DFT results

Calculations on FeVCl2F4 [P42nm] with r²SCAN+U yield an atomic volume of 15.1 Å^3/atom.

Calculations on LuTaO4 (lutetium tantalate) [P21212, #18] with DFT (r2SCAN) yield an atomic volume of 12.6 Å^3/atom. As measured, LuTaO4 (P2/c) has a volume of 11.92 Å³/atom (diffraction).

With r²SCAN+rVV10, we obtain for Pt2Mn4YGe2 [I4/mmm, #139] an atomic volume of 16.6 Å^3/atom.

Calculations on ThSO4F2 [P4/n, #85] with DFT (r2SCAN) yield an atomic volume of 14.9 Å^3/atom.

Calculations on RbLiTiF6 [P-1] (no spin) with r²SCAN+U yield an atomic volume of 16.7 Å^3/atom.

With DFT (r2SCAN), we obtain for Be3Ni2Ti [Pmn21, #31] an atomic volume of 9.8 Å^3/atom.

Calculations on U4Re7Si6 [Im-3m] with DFT (PBE) yield an atomic volume of 16.5 Å^3/atom. Measurements on it find a volume of 16.36 Å³/atom (diffraction).

Calculations on TcMnI2Br4 [C2, #5] with r²SCAN+U yield an atomic volume of 33.5 Å^3/atom.